Computed values

When cubic CaO3W in Pm-3m (at p = 2 GPa) is calculated with DFT (PBEsol), the density of states within about 0.2 eV of the Fermi energy is 0.316 states/eV per atom.
We ran MS2 on monoclinic B2CoFe2Mn in Cm and found that its density of states within about 0.2 eV of the Fermi energy is 0.556 states/eV per atom, its DOS spin polarization near EF is -15.53 % and its largest local spin magnetic moment μ_spin is 1.942 Bohr magnetons.
We ran DFT (PBEsol) on trigonal ordered In0.5Al0.5N in P3m1 (-0.8% biaxial strain parallel to (0001)) and found that its lattice parameter a is 3.281 Å, its lattice parameter c is 5.474 Å, its crystal density is 5.527 g/cm3, its nearest-neighbor distance averaged over all atoms is 1.948 Å, its min. In–1NN distance is 2.090 Å and its longest In–X distance (X = first-shell neighbor) is 2.173 Å.
We ran PET-OMat-S (machine-learned potential) on rock-salt SiC in Fm-3m and found that its energy relative to the R3m phase is 753.3 meV/atom.
When monoclinic Si2Sn in Cm is calculated with PET-OMat-S (machine-learned potential), the E_f is 0.15 eV per atom.
We ran PET-MAD-S 1.6 (machine-learned potential) on beta-N4Sn3 and found that its volume per atom is 16.8 Å³ per atom.
We ran DFT (PBE) on B2 GdZn (at p = 4 GPa) and found that its volume per atom is 22.0 Å³ per atom. Measurements on GdZn (Pm-3m) at ambient pressure find a volume of 23.68 Å³/atom (diffraction).
We ran DFT (PBEsol) on tetragonal Rh2SnV in I4/mmm (+0.5% biaxial strain parallel to (001)) and found that its volume per atom is 14.9 Å³ per atom. Measurements on unstrained Rh2SnV (I4/mmm) find a volume of 15.04 Å³/atom (diffraction).
We ran DFT-LDA on orthorhombic Ga3PSb2 in C2221 and found that its volume per atom is 24.7 Å³ per atom.
We ran r2SCAN meta-GGA on SnSi4C5 in I-4m2 and found that its bulk modulus B0 is 206 GPa.
We ran rev-vdW-DF2 on trigonal Ge2SbScTe5 in P3m1 (-0.5% axial strain in the [11-20] direction) and found that its volume per atom is 29.1 Å³ per atom.
We ran optB86b-vdW on trigonal C3Ge5 in P3m1 (at p = 4 GPa) and found that its calculated E_gap is 0.00 eV.
We ran DFT (PBE) on orthorhombic CdHgSeTe in Amm2 and found that its E_f is -0.28 eV per atom.
We ran SevenNet-l3i5 (machine-learned potential) on trigonal Ge2HfO8Si in P3 and found that its E_f is -2.31 eV per atom.
When tetragonal Cd2N2Zn in I4/mmm (-1.5% axial strain in the [110] direction) is calculated with PET-OMAD-S (machine-learned potential), the elastic strain energy is 0.887 meV/atom and the σ (uniaxial, tension positive) is -1.334 GPa.
We ran MACE-MPA-0 (machine-learned potential) on tetragonal HfO6Pb2Ti in P4mm (remark: without LO-TO splitting) and found that its highest-frequency Γ mode without LO–TO splitting is 720 cm⁻¹.
When trigonal Ge2Sc2Te5 in P-3m1 (+0.5% axial strain in the [11-20] direction) is calculated with rev-vdW-DF2, the calculated direct band gap is 0.763 eV.
We ran DFT (PBEsol) on rhombohedral O3ScTi in R-3c and found that its magnetic moment per atom is 0.19 μB per atom.
When Mg2PdIn in F-43m is calculated with WC, the calculated E_gap is 0.00 eV.
When monoclinic ordered Zr0.5Ti0.5Si in P21/m (-4.5% biaxial strain parallel to (100)) is calculated with DFT (PBE), the density of states within about 0.2 eV of the Fermi energy is 0.322 states/eV per atom.
We ran PET-OMat-S (machine-learned potential) on Ga7N2P3As2 in Imm2 (remark: without LO-TO splitting) and found that its highest-frequency Γ mode without LO–TO splitting is 468 cm⁻¹.
When orthorhombic ordered Sc0.8Ga0.2N in Immm is calculated with r2SCAN meta-GGA, the electron effective mass m* is 0.32 m₀.
When hexagonal CHf in P63mc is calculated with HSE06@PBE, the calculated direct band gap is 1.635 eV.
When monoclinic O5TaV in Pm is calculated with HSE06+D3(BJ), the calculated direct band gap is 2.549 eV.